crystal & space group & system & theory & remark & result & observed \\
\hline
MnPS3 & C2/m & Ge substituting for Mn, 1 in 6 & DFT-LDA & - & M_tot per cell 5 μ_B; largest local spin magnetic moment μ_spin 4.299 μ_B & - \\
rock-salt NbC & Fm-3m & Sn_{Nb} center, 25% Sn & rSCAN & - & N(E) within ~0.4 eV of EF 0.414 states/eV per atom & - \\
NbMoW2S3Se5 & Pm & - & LDA+SOC & - & theoretical band-gap energy 0.00 eV & - \\
Au & - & (110) film, about 9 Å thick, with Cu for the outermost Au & DFT (PBE) & - & workfunction 4.47 eV & - \\
(010)-oriented CdZn2SSe2 surface & Cm & 4.1 Å film & HSE06@PBE & - & theoretical lowest direct bandgap 3.235 eV & - \\
Mg3CdH5F3 & Amm2 & - & DFT (PBEsol) & - & harmonic average of the effective mass of holes over crystal directions 0.961 m0; Mg3CdF8–Mg3CdH8 mixing energy (Cmmm endmembers as reference) -38.83 meV atom⁻¹ & - \\
HfSnS4 & P-421m & - & r2SCAN meta-GGA & - & theoretical band-gap energy 0.00 eV & - \\
(010)-oriented Ga3Al2As2Sb3 surface & Cm & 8.4 Å film & DFT (PBEsol) & - & surface energy per unit area 0.62 J m⁻² & - \\
simple cubic Ge & Pm-3m & (111) surface, 9.2 Å film & WC & - & workfunction 4.47 eV & Ge (Fd-3m): work function 4.8 eV (single crystal, (111) face, photoelectric) \\
β-Ge3N4 & P63/m & S substituting for N (site 2 of 2), 1 in 16 & PBE+D3(BJ) & - & theoretical max. energy gap near EF 1.242 eV; theoretical HOMO-LUMO energy gap ΔEHL 0.000 eV & - \\
ReFe3 & - & (0001) film, about 10 Å thick ({0001} on the underlying hexagonal axes), with Os for the outermost Fe & r2SCAN meta-GGA & doubtful & theoretical band-gap energy 0.00 eV & - \\
ordered Sn0.125Si0.375Ge0.5 & P-43m & - & RPBE & doubtful: it includes the strain energy of another functional's geometry & SiGe–SnGe mixing energy (F-43m endmembers as reference) 40.56 meV atom⁻¹ & - \\
orthorhombic PtGe & - & - & r²SCAN+rVV10 & doubtful: it includes the strain energy of another functional's geometry & formation energy per atom -0.48 eV atom⁻¹ & formation enthalpy -90.79 kJ/mol, or -0.4705 eV/atom (direct synthesis calorimetry) \\
(010)-oriented brookite TiO2 surface & - & 9.3 Å film & DFT-LDA & - & electron affinity (EA) 5.64 eV & TiO2 (phase not stated): electron affinity 3.9 eV \\
MgHg2Te3 & I-4m2 & - & PBE+D3 & doubtful: it includes the strain energy of another functional's geometry & formation energy per atom -0.37 eV atom⁻¹ & - \\
WMoTeSe3 & P1 & - & r²SCAN+rVV10 & - & unit-cell parameter a 3.360 Å; unit cell dimension b 5.811 Å; length of lattice vector c 13.90 Å & - \\
AuCu & P-6m2 & - & DFT (PBE) & - & formation energy per atom 0.03 eV atom⁻¹ & AuCu (phase not stated): formation enthalpy -4.46 kcal/mol (298.15 K) \\
NaTh3 & Pm-3m & - & PET-OMat-S (machine-learned potential) & without LO-TO splitting & highest optical phonon frequency at Γ 185 cm-1 & - \\
(11-20)-oriented NiAgAl2 surface & R3m & 4.3 Å film & DFT (PBE) & - & surface energy per unit area 1.14 J m⁻² & - \\
AuCu3Sn4 & C2/m & - & PET-OMat-S (machine-learned potential) & - & polycrystalline shear modulus in the Voigt-Reuss-Hill approximation 30.61 GPa; Young's modulus (Voigt–Reuss–Hill average) 80.99 GPa; Poisson's ratio from the Hill-averaged bulk and shear moduli 0.323; polycrystalline longitudinal sound velocity 3.671 km/s; polycrystalline shear wave velocity 1.877 km/s; θD from elastic constants 228.4 K & - \\
Hf2ZrC3 & C2/m & - & vdW-DF-C09 & - & N(E) within ~0.4 eV of EF 0.154 states/eV per atom & - \\
Sn4GeC3 & P-43m & - & PET-MAD-S 1.6 (machine-learned potential) & - & cell volume per atom 18.8 A^3/atom & - \\
(010)-oriented Nb3CN2 surface & Immm & 4.4 Å film & DFT (PBEsol) & - & N(E) within ~0.2 eV of EF 0.572 states/eV per atom & - \\
SiO2 & P1 & N_{O} center (site 1 of 8), 1 in 16 & HSE06@PBE & - & theoretical max. energy gap near EF 3.346 eV; theoretical HOMO-LUMO energy gap ΔEHL 3.116 eV; M_tot per cell 1 μ_B; largest local spin magnetic moment μ_spin 0.285 μ_B & undoped SiO2 (phase not stated): band gap 9.0 eV (300 K) \\
(110)-oriented CaGa2C2 surface & P2/m & 7.7 Å film & DFT (PBEsol) & doubtful & N(E) within ~0.2 eV of EF 0.256 states/eV per atom & - \\
(11-20)-oriented ordered GeS0.5Te0.5 surface & R3m & 4.0 Å film & PET-OMat-S (machine-learned potential) & - & surface energy per unit area 0.13 J m⁻² & - \\
Mg2Zn2H5F3 & Cm & - & DFT (PBE) & - & electron band mass 0.47 m0 & - \\
RuCoCu2 & P3m1 & - & DFT (PBEsol) & - & minimum optical phonon frequency ω_min at the Γ point (imaginary modes negative) 93.04 cm-1 & - \\
Hf2ZrSe6 & P-31m & sheet, 3 layers & r²SCAN+D3(BJ)-ATM & - & energy of cleavage 0.28 J m⁻² & - \\
(001)-oriented Al2Cu surface & Immm & 4.1 Å film & RPBE & - & N(E) within ~0.2 eV of EF 0.373 states/eV per atom & - \\
BaCaTi2O6 & P4/mmm & - & DFT (PBE) & - & cell volume per atom 12.4 A^3/atom & - \\
(001)-oriented MoPt2-type VNi2 surface & - & 15.0 Å film & DFT (PBEsol) & - & surface energy per unit area 3.03 J m⁻² & - \\